Ca3SnF2 (Cmcm) was studied in r²SCAN (remark: doubtful), where its static k value equals 21.6.

Within r²SCAN, L12 Pd$_{3}$Ti (Pm$\bar{3}$m, No. 221) (uniaxially strained by -1.5% along [111]) (remark: without LO-TO splitting) is found to have an ω$_{max}$(Γ) of 223 cm^-1.

AuCuK$_{2}$O$_{4}$ (Amm2, No. 38) (using the Rb$_{2}$CuAuO$_{4}$ cell parameters) was studied in r²SCAN, where its lowest Γ-point phonon frequency excluding acoustic modes (imaginary reported as negative) equals 62.69 cm^-1.

K2RbBiF6 (R3) was studied in vdW-DF-cx, where its modulus of rigidity (Hill average) equals 10.17 GPa, its VRH-averaged elastic modulus E equals 27.62 GPa, its second-order elastic constant C$_{11}$ equals 59.72 GPa, its second-order elastic constant C$_{12}$ equals 36.91 GPa, its second-order elastic constant C$_{13}$ equals 24.13 GPa and its second-order elastic constant C$_{33}$ equals 30.90 GPa.

Hf$_{2}$ScB$_{6}$ (P6/mmm, No. 191) was studied in WC, where its mean density of states in a window of roughly ±0.2 eV centred on E$_{F}$ equals 0.163 states/eV per atom.

Mg$_{2}$SrF$_{6}$ (P$\bar{3}$1m, No. 162) was studied in WC, where its theoretical direct band gap equals 7.266 eV.

Y$_{2}$O$_{2}$Se (P$\bar{3}$m1, No. 164) (uniaxially strained by -2% along [11$\bar{2}$0]) was studied in HSE06+BSE, where its refractive index n at 589 nm with electron-hole interaction equals 2.407.

Within PET-OMat-S (machine-learned potential), Ga$_{4}$Ba$_{2}$Te$_{5}$Se$_{3}$ (Pm, No. 6) is found to have an E$_{f}$ of -0.90 eV per atom.

RbMgInF4 (I4mm) was studied in GGA-PBEsol, where its cell volume per atom equals 16.3 Å³ per atom.

MoSi2-type Pd$_{2}$Hf was studied in N12, where its lowest Γ-point phonon frequency excluding acoustic modes (imaginary reported as negative) equals 132.7 cm^-1.

tetragonal LaVO4 (I41/amd) (at 1.5 GPa) was studied in HSE, where its theoretical energy gap equals 4.59 eV. In the lab, LaVO4 (monoclinic monazite, P21/c) at ambient pressure shows a band gap of 3.4 eV (powder, 300 K, diffuse reflectance).

Within HSE, tetragonal perovskite TiPbO$_{3}$ (+1.5% [110]/[001] shear strain) is found to have a mean NN distance of 1.962 Å, a minimum first-shell distance around Ti of 1.716 Å and a d$_{max}$ from Ti to its first coordination shell of 1.982 Å.